Calculated properties

## CaRh₃InGe (space group P6̄m2, hexagonal)
MS-PBEl results
volume: 18.6 Å^3/atom

## Cs₂SnCl₄I₂ (space group I4/mmm, tetragonal)
r2SCAN+D3(BJ)-ATM+SOC results
volume: 35.6 Å^3/atom

## RbLaS2 (space group R-3m)
PET-OMAD-S (machine-learned potential) results
volume: 29.7 Å^3/atom
measured: volume 30.54 Å³/atom (293 K, diffraction)

## Sc₃Ni₂Zn (space group P4/mmm, tetragonal)
LDA results
volume: 15.3 Å^3/atom

## HgTe (space group F-43m)
HSE06 results
volume: 35.4 Å^3/atom
measured: volume 33.50 Å³/atom (diffraction)

## NbTiSSe3 (space group P3m1)
HSE06+D3(BJ) results
volume: 19.9 Å^3/atom

## BaAgO2 (space group P4/mmm)
PBEsol results
volume: 16.3 Å^3/atom

## AgSr₂Br₅ (space group C2/c, monoclinic)
PET-OMat-S (machine-learned potential) results
volume: 31.0 Å^3/atom

## zinc metasilicate ilmenite
SevenNet-0 (machine-learned potential) results
volume: 9.4 Å^3/atom
measured: ZnSiO3 (C2/c): volume 11.05 Å³/atom (diffraction)

## Cs₂Sr₂PBi (space group P4mm, tetragonal), -1.5% biaxial strain parallel to (100)
r2SCAN results
volume: 43.6 Å^3/atom

## Co₄FeRu₃ (space group Im3̄m, cubic)
PBEsol results
volume: 12.0 Å^3/atom

## Sr₃SnO₄ (space group Amm2, orthorhombic)
r2SCAN results
volume: 17.1 Å^3/atom

## ordered Ga₀.₆Al₀.₄As₀.₂Sb₀.₈ (space group R3m, rhombohedral), uniaxial strain ∥ [0001]: -2.4%
HSE06 results
volume: 27.5 Å^3/atom

## L12 TiIr₃ (space group Pm3̄m, cubic)
TM results
volume: 14.2 Å^3/atom
measured: volume 14.36 Å³/atom (diffraction)

## Tl₂H₂I₃Br (space group Fmm2, orthorhombic), +1% biaxial strain parallel to (001)
SCAN+rVV10 results
volume: 31.7 Å^3/atom

## SnSi₄C (space group Imm2, orthorhombic), at a pressure of 12 GPa
r2SCAN+SOC results
volume: 16.8 Å^3/atom